First-principles data

At the DFT-r2SCAN level, ordered Hf₀.₇₅Ti₀.₂₅O₂ (P-1, No. 2) shows a calculated direct band gap of 3.27 eV.
According to DFT-r2SCAN, MnN (P63/mmc) has a K0 of 201 GPa. In the lab, MnN (I4/mmm) shows a bulk modulus of 173 GPa (powder, X-ray diffraction in a diamond anvil cell).
According to DFT-PBEsol, the (001) facet of LuN₂Ti₂ (Immm, No. 71) has a γ_surf of 1.96 J m⁻².
According to r²SCAN+rVV10, the (110) facet of ordered BeSn₀.₅Si₀.₅As₂ (I-4, No. 82) has an E_vac − E_CBM (semilocal DFT) of 4.30 eV and a semilocal ionization energy of 5.21 eV.
According to DFT-r2SCAN, Cd4SeS3 (R-3m) has a ρ of 6.20 g/cm3, an E_hull (compound itself excluded from the hull) of 92 meV per atom and a cohesive energy of 2.66 eV atom⁻¹.
According to DFT-r2SCAN, AgSb₂Y (P4/nmm, No. 129) has a ρ of 7.42 g/cm3, an E_hull (compound itself excluded from the hull) of -3 meV per atom, a cohesive energy of 3.72 eV atom⁻¹ and a DOS at the Fermi level of 0.27 per eV per atom.
According to DFT-HSE06, O₃Pb₂Tl₂ (R-3m, No. 166) has a calculated direct band gap of 0.43 eV.
At the r²SCAN+rVV10 level, the (100) facet of Al₄BiSb₃ (P-43m, No. 215) shows a γ_surf of 0.92 J m⁻².